First-principles data

Q: What does LDA give for orthorhombic GeTe4Zr (Cmc21, #36) (+2.25% shear strain between [100] and [001]) (remark: doubtful: the gap is so narrow that the bands may be crossed or inverted)?
A: The theoretical smallest direct gap is 0.198 eV.

Q: What does PBEsol give for rhombohedral AlAsBN (R3m, #160)?
A: The volume is 12.4 Å³ per atom.

Q: What does PBEsol give for tetragonal AlZn2Zr (P4/mmm, #123) (on the lattice of ZrZn2Ga)?
A: The mean distance to the nearest neighbour is 2.802 Å and the mean distance from the Al site to its 12 nearest neighbours is 2.832 Å.

Task: estimate the PBEsol result for HfZrNbN3 (Imm2).
Answer: volume 11.2 Å³ per atom

Task: estimate the LDA result for tetragonal Mn3Si (I4/mmm, #139) (on the lattice of Mn3Ga).
Answer: magnetic moment 0.21 μB per atom

Experiment gives MgTe (F-43m) a band gap of 3.5 eV (quoted in the Experimental column of Table 1).
Task: estimate the GW (G₀W₀@PBE) result for MgTe (F-43m).
Answer: theoretical band gap 3.58 eV

Task: estimate the MACE-MPA-0 (machine-learned potential) result for Cd7Sn (P4/mmm).
Answer: elastic constant C11 53.22 GPa, elastic constant C12 32.63 GPa, elastic constant C13 32.50 GPa, elastic constant C33 52.13 GPa and elastic constant C44 -2.49 GPa

Q: What does PBEsol give for rhombohedral AsBiGa2 (R3m, #160)?
A: The formation energy is -0.08 eV per atom.